formula & space group & system & functional & remark & result & expt. \\
\hline
Mn2SSe & P4mm & +0.5% biaxial strain in the (001) plane & rVV10 & - & magnetic moment 0.00 μB per atom & - \\
cubic SiNi3 & Pm-3m, #221 & on the lattice of PtNi3 & GGA-PBEsol & doubtful & N(E) within ~0.2 eV of EF 0.512 states/eV per atom & - \\
GeSi4 & C2/m & - & r²SCAN+SOC & - & isotropic aggregate VS 4.726 km s⁻¹; ΘD (elastic) 567.0 K & - \\
tetragonal NiY2O4 & I4/mmm, #139 & - & r²SCAN & - & ΔEf -2.93 eV atom⁻¹ & - \\
Ge2ZrTiO8 & P2 & -1.5% biaxial strain in the (001) plane & GGA-PBE & - & atomic volume 11.9 Å3/atom & - \\
fluorite thorium oxide & - & -1% biaxial strain in the (001) plane & GGA-PBEsol & without LO-TO splitting & maximum zone-center phonon frequency (no LO-TO splitting) 467 cm^-1 & unstrained ThO2 (Fm-3m): highest zone-centre phonon = 465.7 cm⁻¹ (Raman) \\
ZrTi5N6 & C2/m & +1.5% uniaxial strain along [100] & GFN1-xTB (tight binding) & - & energy relative to the unstrained structure 2.073 meV per atom; σ_uniaxial (tensile > 0) 4.163 GPa & - \\
SnSSe & - & 2D sheet & revPBE & - & theoretical min. direct gap 1.043 eV & - \\
tetragonal ordered In0.5Sc0.5N & P-4m2, #115 & - & LAK & - & theoretical min. direct gap 2.403 eV & - \\
triclinic CuIn2Se3Br & P1, #1 & +1% uniaxial strain along [100] & GGA-PBE & - & longest Br–neighbour distance in the first coordination sphere 2.754 Å; average transverse strain -0.306 % & - \\
tetragonal NaZnP & P4/nmm, #129 & - & HSE06@PBE & - & theoretical band-gap energy 1.72 eV & - \\
Sr2ZrNbO6 & P4/mmm & - & WC & - & N(E) within ~0.2 eV of EF 0.207 states/eV per atom & - \\
ordered GaSe0.5S0.5 & - & 2D sheet, +1% biaxial strain in its plane & GGA-PBE & - & energy relative to the unstrained structure 1.557 meV per atom; mean in-plane stress (σxx + σyy)/2 (negative in compression) 0.881 N/m & - \\
HfZrCl8 & P2 & at 4 GPa & vdW-DF-cx & - & atomic volume 22.4 Å3/atom & - \\
Ta9Co2S6 & P-62m & +1.5% biaxial strain in the (0001) plane & SevenNet-0 (machine-learned potential) & - & energy relative to the unstrained structure 2.059 meV per atom; mean in-plane stress (negative in compression) 1.221 GPa & - \\
Re2AlB2 & Cmmm & - & r²SCAN & doubtful: it includes the strain energy of another functional's geometry & ΔEf -0.25 eV atom⁻¹ & - \\
Mo2S3Se & P3m1 & +3.6% uniaxial strain along [11-20] & GFN1-xTB (tight binding) & doubtful: it relaxed to a cell whose proportions differ from the given one's by over 8% & energy relative to the unstrained structure 8.950 meV per atom; σ_uniaxial (tensile > 0) 4.151 GPa & - \\
tetragonal NaLaRu2O6 & P4/mmm, #123 & - & r²SCAN & - & N(E) within ~0.2 eV of EF 0.274 states/eV per atom; DOS spin polarization near EF -48.44 % & - \\
tetragonal NaLaSn2O6 & P4/mmm, #123 & - & GGA-PBE & - & atomic volume 13.6 Å3/atom & - \\
orthorhombic Zn5S2SeTe2 & C222, #21 & - & DFT-LDA & doubtful: it includes the strain energy of another functional's geometry & configurational energy (Imm2 ordering taken as zero) -0.091 meV per atom & - \\
monoclinic ordered Sn0.5Ge0.5 & C2/m, #12 & - & revTPSS & - & atomic volume 22.5 Å3/atom & - \\
cubic V6GaSi & Pm-3, #200 & +1.5% biaxial strain in the (001) plane & MACE-MPA-0 (machine-learned potential) & - & atomic volume 13.4 Å3/atom & - \\
CaGa2P2 & P63/mmc & at 1 GPa & DFT-LDA & - & lowest ω_opt(Γ) (< 0 if imaginary) 55.24 cm^-1 & - \\
monoclinic ordered Sn0.5Si0.5O2 & P2_1, #4 & - & GGA-PBEsol & doubtful & hole effective mass (harmonic mean over directions) 5.234 m_e & - \\